DFT results

In2NAs (R3m) | DFT (PBEsol) | average volume per atom 21.2 Å3/atom
VHfTaC3 (P3m1), (0001) in-plane biaxial strain of +1.5% | PET-OMAD-S (machine-learned potential) | average volume per atom 10.8 Å3/atom
Ge2COS (Cc), (001) in-plane biaxial strain of -0.75% | MS2 | calculated direct band gap 1.992 eV
MoCrBi4 (C2), +3% uniaxial strain along [001], other dimensions held | PET-OMat-S (machine-learned potential) | strain energy 7.338 meV per atom | uniaxial tensile stress (negative in compression) 2.865 GPa
ScCdInO4 (R3m), (11-20) in-plane biaxial strain of -2% | DFT (PBEsol) (remark: doubtful) | directional harmonic mean hole mass ⟨1/m_h*⟩⁻¹ 1.637 mₑ
In5Bi3 (I4/mcm), -2% uniaxial strain along [110] | DFT-LDA | average volume per atom 26.9 Å3/atom
SrCoF5 (C2/c) | PBE+U | average volume per atom 16.3 Å3/atom
GaBP2 (P3m1), -0.5% biaxial strain in the (0001) plane | PET-OMat-S (machine-learned potential) | average volume per atom 15.9 Å3/atom
LiZr2S4 (C2/m), -3.6% (100) biaxial strain, out-of-plane dimension fixed | MS2 | near-Fermi-level density of states (DOS, window half-width ≈ 0.2 eV) 0.281 states/eV per atom
cadmoselite (cadmium(II) selenide) | DFT (r2SCAN) | average volume per atom 28.9 Å3/atom [experiment: volume = 28.05 Å³/atom (diffraction)]
GeSi2O6 (C2), -1.2% axial strain in the [001] direction | PET-OMAD-S (machine-learned potential) | average volume per atom 13.0 Å3/atom
HfSiO4 (hafnium(IV) silicate) (F-43m), (001) in-plane biaxial strain of -0.75% | GW (G₀W₀@PBE) | calculated direct band gap 6.930 eV
ordered GaTe0.25Se0.75 (P3m1), [1-100] axis strained by -2.25%, remaining dimensions unchanged | HSE06@PBE | calculated energy gap 0.98 eV
NiCu (C2/m) | DFT (PBE) | magnetization M 0.09 Bohr magnetons per atom
MgSnO2 (P4mm), at 2 GPa | PBE+D3(BJ) | lattice constant a 3.838 Å | unit-cell edge length c 4.302 Å | theoretical density 4.585 g/cc | mean distance to the closest neighbouring atom 2.048 Å | average distance from the Mg site to its 4 nearest neighbors 1.997 Å
beta-tetraphosphorus pentasulfide, +0.75% axial strain in the [001] direction | r2SCAN+D3(BJ) | strain energy 0.051 meV per atom | uniaxial tensile stress (negative in compression) 0.141 GPa
ordered Ga0.2Al0.8P (I-4m2) | DFT (PBE) | calculated direct band gap 1.699 eV
InAlO3 (R3c), keeping the GaAlO3 lattice | DFT (PBEsol) | lowest zone-center optical phonon frequency (negative if imaginary) 155.0 cm^-1 | orientationally averaged electronic relative permittivity ε_r,∞ 4.029
Fe7Ni (C2/m), +2% biaxial strain in the (001) plane, other dimensions held | DFT-LDA | mean distance to the closest neighbouring atom 2.377 Å | smallest first-neighbour distance of nickel 2.377 Å | longest Ni–X distance (X = first-shell neighbor) 2.444 Å
Rb2Sr8Si3S5 (Fmm2) | DFT (PBE) | average volume per atom 32.0 Å3/atom
zinc-blende BeSe (F-43m) | DFT (PBE) | average volume per atom 17.3 Å3/atom
TiSiC2 (P3m1) | DFT (PBEsol) | theoretical density 3.577 g/cc | mean distance to the closest neighbouring atom 1.937 Å | lattice constant a 3.182 Å | unit-cell edge length c 10.58 Å | average distance from the Ti site to its 4 nearest neighbors 2.001 Å
Al6P5As (P-4m2), external pressure of 3 GPa | DFT (PBE) | average volume per atom 20.6 Å3/atom
MnFe2Ni2 (P4/mmm) | MEAM (force field) | stiffness matrix element C44 70.83 GPa